Computed values

monoclinic ordered Ga$_{0.8}$Al$_{0.2}$P (Cm, #8) by SevenNet-0 (machine-learned potential) => volume per atom 21 Å3/atom
Cd2HgZnTe4 (P3m1), P3m1 order with 30% unlike pairs by Stillinger-Weber (force field) => volume per atom 32 Å3/atom
rhombohedral ScSbSTe$_2$ (R3m, #160) by DFT-LDA => volume per atom 26 Å3/atom
cesium silver indium chloride double perovskite, external pressure of 1.5 GPa by PET-OMat-S+D3(BJ) (machine-learned potential) => volume per atom 28 Å3/atom [lab value: Cs2AgInCl6 (Fm-3m) at ambient pressure: volume = 28.68 Å³/atom (213 K, diffraction)]
cubic Bi$_2$Na (Fd$\bar{3}$m, #227) by GGA-PBE => volume per atom 35 Å3/atom
delafossite copper aluminum oxide (R$\bar{3}$m, #166) by MACE-MPA-0 (machine-learned potential) => volume per atom 10 Å3/atom [lab value: volume = 10.04 Å³/atom (diffraction)]
beta-NaS (P63/mmc), -0.5% uniaxial strain along [0001] by CHGNet 0.3.0 (machine-learned potential) => volume per atom 23 Å3/atom [lab value: unstrained NaS (R-3m): volume = 26.23 Å³/atom (diffraction)]
cubic potassium (Im$\bar{3}$m, #229) by DFT-LDA => volume per atom 67 Å3/atom [lab value: volume = 72.23 Å³/atom (78 K, diffraction)]
rhombohedral Ti$_5$C$_2$N$_3$ (R$\bar{3}$m, #166), under biaxial strain of +2% in the (0001) plane by GFN1-xTB (tight binding) => volume per atom 10 Å3/atom
tetragonal Mg$_2$GeSiN$_4$ (I$\bar{4}$, #82) by PET-OMAD-S (machine-learned potential) => volume per atom 11 Å3/atom
tetragonal Sn$_3$ZnO$_4$ (P4mm, #99), external pressure of 6 GPa by PBE+D3(BJ)+U => volume per atom 15 Å3/atom
SnMgO2 (P21/m) by PBE+D3(BJ) => volume per atom 16 Å3/atom
rhombohedral Al$_2$AgNi (R$\bar{3}$m, #166) by GGA-PBEsol => volume per atom 14 Å3/atom
rhombohedral CuTi (R$\bar{3}$m, #166) by GGA-PBE => volume per atom 14 Å3/atom [lab value: CuTi (P4/mmm): volume = 14.08 Å³/atom (diffraction)]
rhombohedral Ni$_2$Co$_3$Si$_{10}$ (R$\bar{3}$m, #166), under biaxial strain of -4.5% in the (11$\bar{2}$0) plane by GFN1-xTB (tight binding) => volume per atom 13 Å3/atom
orthorhombic ReMo$_3$S$_8$ (Pmm2, #25) by GFN1-xTB (tight binding) (remark: doubtful: it relaxed to a cell whose proportions differ from the given one's by over 8%) => volume per atom 18 Å3/atom
monoclinic lanthanum aluminate (Cm, #8) by MACE-MPA-0 (machine-learned potential) => volume per atom 15 Å3/atom [lab value: LaAlO3 (Pm-3m): volume = 11.11 Å³/atom (diffraction)]
tetragonal Ni$_2$Pt$_3$Mn$_5$ (P4/mmm, #123) by GGA-PBEsol => volume per atom 13 Å3/atom
trigonal Re$_7$W$_3$ (P3m1, #156) by r2SCAN meta-GGA => volume per atom 15 Å3/atom
monoclinic TaSbO$_5$ (Pm, #6) by GGA-PBE => volume per atom 14 Å3/atom
tetragonal C$_3$Si$_7$ (I$\bar{4}$m2, #119) by PET-OMat-S (machine-learned potential) => volume per atom 15 Å3/atom
2H-zinc sulfide, uniaxial strain ∥ [1$\bar{1}$00]: +1.5% by PET-OMAD-S (machine-learned potential) => volume per atom 19 Å3/atom [lab value: unstrained ZnS (P63mc): volume = 19.81 Å³/atom (diffraction)]
tetragonal Lu$_2$PN (P4/mmm, #123) by MACE-MPA-0 (machine-learned potential) => volume per atom 18 Å3/atom
hexagonal WHfN$_2$ (P$\bar{6}$m2, #187), under biaxial strain of +4.5% in the (0001) plane by optB88-vdW => volume per atom 11 Å3/atom
VAlO3 (R3c), spins alternating (0001) planes by GGA-PBE => volume per atom 10 Å3/atom
monoclinic SnSSe (C2, #5), ordered, space group C2 by MACE-MPA-0 (machine-learned potential) => volume per atom 31 Å3/atom
trigonal ZnCoTe$_2$ (P3m1, #156), under biaxial strain of +0.75% in the (11$\bar{2}$0) plane by MACE-MPA-0 (machine-learned potential) => volume per atom 27 Å3/atom
WCoCuAl (P4mm), +2% uniaxial strain along [100] by EAM (force field) => volume per atom 14 Å3/atom
orthorhombic Ti$_2$N$_2$O (Cmc2$_1$, #36) by GGA-PBEsol => volume per atom 16 Å3/atom
MoCo9 (P-6m2), +0.8% biaxial strain in the (0001) plane by SevenNet-0 (machine-learned potential) => volume per atom 12 Å3/atom
tetragonal ordered Sn$_{0.25}$Si$_{0.25}$Ge$_{0.5}$ (P$\bar{4}$m2, #115) by r2SCAN meta-GGA => volume per atom 25 Å3/atom
LiLaBr4 (R-3m) by rVV10 => volume per atom 29 Å3/atom